Lu2O3 [Pnma, orthorhombic] by r2SCAN meta-GGA → lowest ω_opt(Γ) (< 0 if imaginary) 56.67 cm-1, average ε_∞ 4.525, mean long-wavelength refractive index 2.127 [experiment: Lu2O3 (Ia-3): electronic permittivity 4, refractive index 1.91 (polycrystal, at 1060 nm, prism method)]
NaMnSb [P4/nmm, tetragonal] by MACE-MPA-0 (machine-learned potential) (remark: not the ground state) → lowest ω_opt(Γ) (< 0 if imaginary) 21.59 cm-1
BeCu2I4 [I-42m] by DFT-LDA → lowest ω_opt(Γ) (< 0 if imaginary) 55.22 cm-1
YSc2InN4 [Cmmm], +0.5% biaxial strain in the (001) plane by PET-OMAD-S (machine-learned potential) → lowest ω_opt(Γ) (< 0 if imaginary) 118.2 cm-1